PBEsol+U gives cubic potassium trifluorocobaltate(II) (r2SCAN+D3 geometry) (remark: on the structure from r²SCAN+D3) an optical permittivity ε$_{opt}$ of 2.57. When it is measured, the electronic permittivity is 2.18 (infrared reflectivity fit). r2SCAN+D3 predicts that Ca$_{2}$N (calcium subnitride) (R$\bar{3}$m) has a K$_{0}$ of 38 GPa. Measurements on it find a bulk modulus of 45 GPa (synchrotron powder XRD in a diamond-anvil cell at room temperature). B3LYP gives Sn$_{2}$ZnSr$_{2}$OS$_{6}$ (P$\bar{4}$2$_{1}$m) a V/N of 26.2 A^3/atom. revPBE gives YbTe (ytterbium(II) telluride) (Fm$\bar{3}$m) a theoretical E$_{gap}$ of 0.00 eV. When it is measured, the band gap is 1.75 eV (upper end of a quoted experimental range). G0W0 from r2SCAN predicts that PbCsI$_{2}$Br (Pnma) (geometry: r2SCAN-rVV10) has a theoretical min. direct gap of 3.22 eV. PBE gives Heusler GaVCo$_{2}$ a net spin moment of 0.50 μB per atom. Measurements on it find a saturation moment per atom of 0.5 μB (2 K, vibrating sample magnetometry). vdW-DF3-opt2 predicts that DyVO4 (I41/amd) has an isotropic shear modulus of 52.0 GPa, a Young's modulus (isotropic average) of 139 GPa, a ν$_{iso}$ of 0.335, a C$_{11}$ of 259 GPa, a C$_{12}$ of 50.5 GPa and a C$_{13}$ of 86.3 GPa. Experimentally, it has a C11 of 242 GPa and a C12 of 50 GPa (tetragonal I4_1/amd, 298 K, Brillouin scattering). HISS predicts that InPS$_{4}$ (I$\bar{4}$) (structure relaxed at the r²SCAN level) has a theoretical min. direct gap of 4.15 eV. Experimentally, InPS4 (I-4) has a band gap of 3.44 eV. r2SCAN+rVV10 predicts that SrTa$_{2}$O$_{6}$ (strontium metatantalate) (Pnma) has an enthalpy of formation of -3.34 eV/atom. vdW-DF3-opt2 gives Ta$_{3}$N$_{5}$ (tritantalum pentanitride) (Cmcm) a lattice constant a of 3.887 Å, a lattice parameter b of 10.270 Å and a c of 10.289 Å. Measurements on it find a = 3.886, b = 10.212, c = 10.262 Å (diffraction, on the paper's own axes). rVV10 gives AlNaGe (P4/nmm) an enthalpy of formation of -0.20 eV/atom. r2SCANh gives NiSc (Pm$\bar{3}$m) a V/N of 15.5 A^3/atom. In experiments on NiSc (Pm-3m), the volume is 15.94 Å³/atom (diffraction). LAK gives scheelite-type lead molybdenum oxide an isotropic shear modulus of 25.0 GPa, a Young's modulus (isotropic average) of 67.6 GPa, a ν$_{iso}$ of 0.351, a C$_{11}$ of 110 GPa, a C$_{12}$ of 72.1 GPa and a C$_{13}$ of 56.5 GPa. In the lab, it shows a shear modulus of 25.05 GPa (298 K, Hill average from single-crystal elastic constants, ultrasonic pulse), a Young's modulus of 66 GPa, a Poisson's ratio of 0.342 (298 K, Hill average from single-crystal elastic constants, ultrasonic pulse), a C11 of 108 GPa (wulfenite, single crystal, 298 K), a C12 of 68 GPa (wulfenite, 298 K) and a C13 of 52.8 GPa (single crystal). r²SCAN predicts that CsCl-type RhY has an enthalpy of formation of -0.88 eV/atom. Measurements on RhY (Pm-3m) find a formation enthalpy of -152 kJ/mol (298 K, high temperature calorimetry). vdW-DF3-opt2 gives TlPbI$_{3}$ (thallium lead triiodide) (Cmcm) a lattice constant a of 4.615 Å, a lattice parameter b of 14.885 Å and a c of 11.831 Å. Measurements on it find a = 4.622, b = 14.871, c = 11.814 Å (295 K, powder X-ray diffraction, on the paper's own axes). BLYP gives orthorhombic zinc silicon nitride a theoretical min. direct gap of 3.44 eV. PBE+D3 predicts that alpha-MoO3 (Pnma) (remark: D3 may have made this false; the highest of several in any direction) has an ω$_{LO}$(Γ) of 1032 cm^-1. RPBE gives AlNb$_{2}$C MAX phase (P6$_{3}$/mmc) an enthalpy of formation of -0.53 eV/atom. rev-vdW-DF2 gives Sn$_{3}$Lu$_{5}$ (P6$_{3}$/mcm) a lattice constant a of 8.702 Å and a c of 6.329 Å. BLYP gives t-sodium tetrathiophosphate (remark: the highest of several in any direction) an ω$_{LO}$(Γ) of 514 cm^-1. PBEsol gives In$_{3}$Gd (Pm$\bar{3}$m) a spin moment at the Gd site of 7.00 μB. rVV10 gives Th$_{2}$Se$_{5}$ (Pbcn) a V/N of 25.6 A^3/atom. As measured, it has a volume of 24.07 Å³/atom (diffraction). LDA predicts that double perovskite cesium sodium iron chloride has a spin moment at the Fe site of 3.74 μB. In the lab, it shows an ordered moment of 3.4 μB (for Fe, 1.5 K, neutron powder diffraction). rev-vdW-DF2 predicts that magnesium aluminium oxide spinel (Fd$\bar{3}$m) has a lattice constant a of 8.132 Å. When it is measured, a = 8.083 Å (face-centred cubic). vdW-DF3-opt2 predicts that Cs2CdSn3Se8 (P212121) has an enthalpy of formation of -0.64 eV/atom. BLYP gives A15 niobium stannide (Pm$\bar{3}$n) a lattice constant a of 5.393 Å. When it is measured, a = 5.289 Å. HSE06+D3 predicts that TiN (titanium(III) nitride) has an isotropic shear modulus of 230 GPa, a Young's modulus (isotropic average) of 562 GPa, a ν$_{iso}$ of 0.223, a C$_{11}$ of 734 GPa, a C$_{12}$ of 141 GPa and a C$_{13}$ of 141 GPa. Measurements on it find a shear modulus of 176.2 GPa, a Young's modulus of 343 GPa, a Poisson's ratio of 0.19 (polycrystal, 298 K), a C11 of 625 GPa (cubic) and a C12 of 165 GPa (cubic). r2SCAN+D4 predicts that Al (Fm-3m) has a lattice constant a of 3.976 Å. As measured, it has a = 4.04 Å (fcc, 298 K). LDA predicts that Sn$_{2}$RbBr$_{5}$ (I4/mcm) has a V/N of 29.0 A^3/atom. r2SCAN+rVV10 gives RbYTe$_{2}$O$_{6}$ (Pnma) a lattice constant a of 13.610 Å, a lattice parameter b of 6.070 Å and a c of 8.387 Å. Experiment gives it a = 13.728, b = 6.041, c = 8.632 Å (298 K, diffraction, on the paper's own axes). rev-vdW-DF2 predicts that ferrite (elemental iron) has a longitudinal wave velocity v$_{l}$ of 6.31 km/s, a transverse acoustic velocity of 3.32 km/s and a Debye temperature θ$_{D}$ of 494 K. When it is measured, the longitudinal speed of sound is 5.96 km/s (bulk (plate) velocity), the transverse speed of sound is 3.22 km/s (soft iron) and the Debye temperature is 470 K (α). AM05 gives chalcopyrite cadmium silicon diphosphide a V/N of 21.0 A^3/atom.